When the (11-20) surface of TbAl₂Ge₂ in P-3m1 (slab thickness = 8.4 Å) is calculated with PBEsol, the electron work function is 3.9 eV.
We ran HSE06 on vanadium on the Pd site (site 1 of 2) in D022 TaPd₃ in I4/mmm (1 in every 27 substituted) and found that its substitutional energy is 1.1 eV.
We ran r²SCAN on a neutral Y vacancy in Y3GaN in Pm-3m (40-atom cell) and found that its electronic density of states near the Fermi level (within about 0.4 eV) is 0.349 states/eV per atom.
When TiIn₂ in Cmmm is calculated with HSE06, the calculated band gap is 0.0 eV.
We ran TM on NiCuS4 in C2/c (remark: doubtful: it includes the strain energy of another functional's geometry) and found that its formation energy is -0.1 eV per atom.
When the (110) surface of Ta₅Rh₄Pt in P4/mmm (slab thickness = 8.0 Å) is calculated with r2SCAN+D3(BJ)+SOC, the calculated band gap is 0.0 eV.
We ran HSE06 on the (001) surface of AuAl₈ in I4/mmm (slab thickness = 8.0 Å) and found that its electron work function is 4.5 eV.
We ran PBEsol on Ti₃SiO₈ in P3m1 and found that its mh* (harmonic average over directions) is 1.757 m_0.
We ran SG4 on the neutral H interstitial (Hᵢ) in V₃W in Fm-3m (32-atom supercell) and found that its electronic density of states near the Fermi level (within about 0.4 eV) is 1.275 states/eV per atom.
When Cd on the Cu site (Cd_Cu) in BaLaCuS₃ in Pnma (1 in every 8 substituted) is calculated with HSE06, the calculated largest energy gap near the Fermi level is 1.889 eV and the calculated E_gap (HOMO-LUMO) is 0.000 eV.
When a neutral O interstitial in V6WO12 in R-3 (38-atom cell) is calculated with HISS, the M_tot per cell is 22 μB and the largest on-site spin moment is 1.670 μB.
We ran PBEsol on La₂AlSi in P2₁/m and found that its softest optical mode frequency at q = 0 (negative if unstable) is 69.88 cm⁻¹.
We ran HSE06 on a neutral N vacancy (site 3 of 7) in Sc4InAl2N7 in Cm (42-atom cell) and found that its calculated largest energy gap near the Fermi level is 0.979 eV and its calculated E_gap (HOMO-LUMO) is 0.000 eV.
When P substituting for Te (site 1 of 2) in Sc5BiTe4 in C2/m (1 in 12) is calculated with PBEsol, the substitutional energy is -1.5 eV.
We ran PBEsol on the (100) surface of ZrSbSe in Immm (9.4 Å film) and found that its electron work function is 4.1 eV.
When Sb₂SeTe₂ in P-1 is calculated with PBE0 (remark: doubtful), the calculated largest energy gap near the Fermi level is 0.483 eV and the calculated E_gap (HOMO-LUMO) is 0.483 eV. When Sb2SeTe2 (alloy, R-3m) is measured, the band gap is 0.38 eV (4.2 K, infrared transmission).